First-principles data

Task: estimate the r2SCAN meta-GGA result for Ba4N2HCl (R-3m).
Answer: volume 26 Å³ per atom

Task: estimate the DFT-LDA result for In3GaP2Sb2 (Cm) (at 3 GPa).
Answer: volume 26 Å³ per atom

Task: estimate the r2SCAN+D4 result for Cd2Zn3S4Se (I-4m2, no. 119).
Answer: lowest optical phonon at the zone centre (negative if imaginary) 33.07 cm⁻¹, mean electronic relative permittivity 5.731 and long-wavelength refractive index (mean over directions) 2.394

Q: What does DFT-LDA give for CGe2Si5 (P3m1, no. 156) (+2.25% shear strain between [11-20] and [1-100]) (remark: without LO-TO splitting)?
A: The highest zone-center phonon frequency is 640 cm⁻¹.

Q: What does MN15-L give for MgCd2Zn3Se6 (P3m1, no. 156)?
A: The calculated band gap is 1.6 eV.

Q: What does r2SCAN meta-GGA give for IrCu7 (P4/mmm, no. 123)?
A: The lattice constant a is 3.632 Å, the lattice constant c is 7.192 Å, the density is 11.15 g/cm³ and the mean distance to the nearest neighbour is 2.532 Å.

Task: estimate the vdW-DF result for MoS2 (R-3m, no. 166).
Answer: volume 20 Å³ per atom
Experimentally, MoS2 (R3m) has a volume of 17.73 Å³/atom (diffraction).

Q: What does HSE06 hybrid DFT give for LaLuScMg3 (I4/mmm, no. 139)?
A: The formation energy is -0.1 eV per atom.